DFT results

[hybrid DFT (HSE06)] CuSiO3 (space group Pmma): calculated Eg = 4.14 eV [experiment: CuSiO3 (dehydrated dioptase, R-3): band gap 3.52 eV (powder, 300 K, UV-VIS reflectance)]